When AuAg₃O₂ (C2/m) is calculated with HSE06, the computed direct band gap is 1.63 eV. We ran r2SCAN on Te₄O₁₁F₂ (C2) and found that its computed direct band gap is 1.56 eV. We ran PBE on BiNaK₂O₄ (P2/c) and found that its computed direct band gap is 1.07 eV. When CaF₂ (P6₃/mmc) is calculated with PBE, the computed direct band gap is 5.90 eV. When CaF2 (fluorite, Fm-3m) is measured, the smallest direct gap is 11.7 eV (single crystal, Γ15-Γ1 interband transition, above exciton peak, reflection spectra). When WCd₂MgO₆ (R3) is calculated with HSEsol, the computed direct band gap is 4.15 eV, the ρ is 7.75 g/cc and the decomposition energy ΔEd (compound minus competing phases) is 22 meV atom⁻¹. When Cs4CuO4 (C2/m) is calculated with r2SCAN, the computed direct band gap is 0.39 eV. We ran r2SCAN+rVV10 on NiMn2VO6 (R3) and found that its computed direct band gap is 0.39 eV. We ran PBE on defect chalcopyrite Ga₂MgSe₄ and found that its computed direct band gap is 1.80 eV. Experiment gives it a band gap of 2.96 eV (defect chalcopyrite-like, tetragonal, powder, 300 K, UV-Vis-NIR diffuse reflectance). When WOBr₄ (I4) is calculated with HSE06, the computed direct band gap is 1.81 eV. We ran HSE06 on CdMgS₂ (P3m1) and found that its computed direct band gap is 3.06 eV. When YCs₃Br₆ (P2₁/c) is calculated with HSE06, the computed direct band gap is 5.84 eV. We ran HSE06 on rhombohedral GeSe and found that its computed direct band gap is 0.70 eV. In the lab, GeSe (Pnma) shows a smallest direct gap of 1.15 eV (single crystal, room-temperature absorption). When WLaCaKO₆ (F-43m) is calculated with HSE06, the computed direct band gap is 4.11 eV. When CdLi₂SiO₄ (Pmn2₁) is calculated with HSE06, the computed direct band gap is 4.90 eV. We ran HSE06+D3 on Na2HfSe3 (C2/m) and found that its computed direct band gap is 2.47 eV, its ρ is 5.75 g/cc and its decomposition energy ΔEd (compound minus competing phases) is -139 meV atom⁻¹. When Li₃SbS₄ (I-42m) is calculated with HSE06, the computed direct band gap is 3.37 eV. When CaAlSiN3 (Cc) is calculated with HSE06, the computed direct band gap is 4.76 eV. Measurements on CaAlSiN3 (Cmc21) find an optical gap of 5.3 eV (powder, absorption edge, approximate, diffuse reflection). We ran HSE06 on Mg4TeSe2S (I-42m) and found that its computed direct band gap is 3.41 eV. We ran r2SCAN+U on Cs₄Mo₂O₉ (P1) and found that its computed direct band gap is 2.35 eV. When NaAl(PO4)F (C2/c) is calculated with HSE06, the computed direct band gap is 7.75 eV. When Cs₂BF₄Cl (I4/mcm) is calculated with r2SCAN, the computed direct band gap is 5.26 eV. We ran HSE06 on CaNa₂SbH (P4/mmm) and found that its computed direct band gap is 2.13 eV, its ρ is 3.19 g/cc and its decomposition energy ΔEd (compound minus competing phases) is 23 meV atom⁻¹. We ran r2SCAN on PbLi₂O₂ (C2/m) and found that its computed direct band gap is 2.13 eV. We ran r2SCAN on NpCs₂F₆ (P-3m1) and found that its computed direct band gap is 1.99 eV.